Simulation summary

Compound, Symmetry, Case, Theory, Theoretical electronic band gap [eV], lab value
monoclinic BiBrCdO2, P21/m, -, HSE06@PBE, 3.52, "BiBrCdO2 (alloy, I4/mmm): band gap 2.76 eV (nanostructure, diffuse reflectance)"
L21 Cu2InLu, -, "(110) slab, film 9.1 angstroms in thickness", PBE+D3(BJ), 0.00, -
tetragonal InTe, I4/mcm, "(101) slab, film 10.7 angstroms in thickness", HSE03, 0.00, "bulk InTe (tetragonal TlSe-type, I4/mcm): band gap 0.4 eV (77 K, scanning tunnelling spectroscopy)"
orthorhombic CHf3N2, Immm, "(010) slab, film 9.1 angstroms in thickness", GGA-PBEsol, 0.00, -
orthorhombic As2Ga3P, Imm2, "(100) slab, film 8.0 angstroms in thickness", PBE0@PBE, 2.51, -
TlSe-type TlInTe2, I4/mcm, "(101) surface, 8.1 Å film", PW91, 0.76, bulk TlInTe2 (I4/mcm): band gap 0.86 eV (indirect)
monoclinic ordered Mo0.5W0.5S2, Cm, -, HSE06@PBE, 1.31, "Mo0.5W0.5S2 (alloy, P63/mmc): band gap 1.4 eV (photoluminescence at ambient conditions)"
β-NaS, -, "(11-20) slab, film 4.5 angstroms in thickness", HSE06, 2.90, -
hexagonal La2SSe2, P-6m2, "(11-20) slab, film 7.0 angstroms in thickness", GGA-PBEsol, 0.54, -
monoclinic GeN4Si2, P21/m, -, SCAN, 4.19, -
Te2W, -, 2D sheet, GGA-PBE, 1.08, -
hexagonal Au2IrPt, P-6m2, "(11-20) slab, film 6.9 angstroms in thickness", r²SCAN, 0.00, -